{"formula": "orthorhombic Na₂Te₂Zn", "sg": "Ibam", "xc": "HSE06", "theoretical minimum direct band gap [eV]": 2.86}
{"formula": "orthorhombic BaCs₂O₂", "sg": "Pbcn", "xc": "r2SCAN+rVV10", "theoretical Kane energy parameter of the lowest vertical band-to-band transition [eV]": 0.00}
{"formula": "trigonal In₂Sc₃Se₄", "sg": "P3̄m1", "xc": "r2SCAN+rVV10", "total magnetic moment per atom [μ_B/atom]": 0.00}
{"formula": "NaLiPd2", "sg": "P-6m2", "xc": "r2SCAN", "300 K resistivity of 8-nm-wide square nanowires calculated with the r²SCAN functional [μΩ·cm]": 9.0}
{"formula": "γ-BrCu", "xc": "r2SCAN+rVV10", "minimum optical vibrational frequency [1/cm]": 141, "ω_max(Γ) with LO–TO splitting [1/cm]": 165, "ν(Cu) for oscillation in unison with its own images [1/cm]": 111}
{"formula": "sulvanite Cu3NbS4", "sg": "P-43m", "xc": "r2SCAN", "theoretical density [g/cc]": 4.14, "cohesive energy of the solid [eV/atom]": 4.46}
{"formula": "Ba2CrS2Br2", "sg": "I4/mmm", "case": "transition: Néel", "xc": "PBE force theorem, mean field", "mean-field Néel temperature from the magnetic force theorem [K]": 414}
{"formula": "tetragonal F₄INaO", "sg": "I4", "xc": "r2SCAN", "theoretical density [g/cc]": 2.65, "E_compound − E_competing phases [meV/atom]": 5, "cohesive energy of the solid [eV/atom]": 3.03}
{"formula": "orthorhombic Cl₃CsSn", "sg": "Pna2₁", "xc": "r2SCAN", "theoretical density [g/cc]": 3.38, "cohesive energy of the solid [eV/atom]": 3.20, "measured": "Cl3CsSn (monoclinic, P21/c): density = 3.45 g/cm³ (single crystal, directly measured density)"}
{"formula": "monoclinic Cl₅KPb₂", "sg": "P2₁/c", "xc": "HSE06", "theoretical band gap E_g [eV]": 4.59, "measured": "band gap = 4.79 eV (monoclinic)"}
{"formula": "cubic BePdSi", "sg": "F4̄3m", "xc": "PBEsol", "theoretical band gap E_g [eV]": 0.00}
{"formula": "hexagonal BiMgNa", "sg": "P6₃mc", "xc": "a switching path (energies and Berry phases in r2SCAN+rVV10)", "ideal switching field [MV/cm]": 13.5, "E_sw,ideal/(P/ε_0) [%]": 5.62}
{"formula": "orthorhombic GeSeTe", "sg": "I2₁2₁2₁", "xc": "r2SCAN+rVV10", "theoretical band gap E_g [eV]": 0.83}
{"formula": "tetragonal Br₂ClK", "sg": "P4/mmm", "xc": "HSE06", "theoretical band gap E_g [eV]": 2.76}
{"formula": "rhombohedral AsSSc₂", "sg": "R3̄m", "xc": "r2SCAN", "ΔH_f [eV/atom]": -1.87}
{"formula": "rhombohedral Br₃KSr", "sg": "R3̄", "xc": "HSE06", "theoretical band gap E_g [eV]": 5.81}
{"formula": "orthorhombic F₂HNa", "sg": "Pnnm", "xc": "HSE06", "atomic volume [Å³ per atom]": 11.3, "measured": "F2HNa (R-3m): volume = 11.98 Å³/atom (diffraction)"}
{"formula": "KWSe2", "sg": "P-1", "xc": "r2SCAN", "theoretical density [g/cc]": 7.06, "E_compound − E_competing phases [meV/atom]": 193, "cohesive energy of the solid [eV/atom]": 4.13}
{"formula": "trigonal MoO₆Sc₂", "sg": "P3̄1m", "xc": "HSE06", "theoretical band gap E_g [eV]": 2.97}
{"formula": "cubic Br₃CsSn", "xc": "HSE06", "theoretical minimum direct band gap [eV]": 0.86}
{"formula": "trigonal BaO₈Re₂", "sg": "P3̄m1", "xc": "r2SCAN", "atomic volume [Å³ per atom]": 18.6}
{"formula": "SrOsO3", "sg": "Pnma", "xc": "r2SCAN", "second-highest principal plasma energy divided by the highest": 0.95, "red-green coordinate a* minus yellow-blue coordinate b*": -2}
{"formula": "tetragonal Al₂BeS₄", "sg": "I4̄", "xc": "HSE06", "theoretical minimum direct band gap [eV]": 3.96}
{"formula": "PbBrCl", "sg": "R-3m", "xc": "r2SCAN", "theoretical density [g/cc]": 5.72}
{"formula": "half-Heusler ZrIrAs", "sg": "F-43m", "xc": "r2SCAN+rVV10", "total magnetic moment per atom [μ_B/atom]": 0.00}
{"formula": "orthorhombic AsCuK₂", "sg": "Cmcm", "xc": "r2SCAN", "low-frequency dielectric constant": 10.5}
{"formula": "trigonal KLaTe₂", "sg": "P3̄m1", "xc": "r2SCAN+rVV10", "theoretical density [g/cc]": 4.61, "E_compound − E_competing phases [meV/atom]": 41, "cohesive energy of the solid [eV/atom]": 4.24}
{"formula": "hexagonal OsSb₂Zr₆", "sg": "P6̄2m", "xc": "r2SCAN", "total magnetic moment per atom [μ_B/atom]": 0.00}
{"formula": "monoclinic Pt₃RbSe₄Tl", "sg": "Cm", "xc": "r2SCAN+rVV10", "atomic volume [Å³ per atom]": 25.6}
{"formula": "B2 ScMg", "sg": "Pm-3m", "xc": "PBEsol", "logarithmically averaged phonon energy ħω_log [meV]": 16.4, "λ⟨ω²⟩ [meV²]": 136}
{"formula": "monoclinic AlH₄Li", "sg": "P2₁/c", "xc": "r2SCAN+rVV10", "atomic volume [Å³ per atom]": 8.4}
{"formula": "hexagonal AsRbSn", "sg": "P6₃mc", "xc": "r2SCAN+rVV10", "total magnetic moment per atom [μ_B/atom]": 0.00}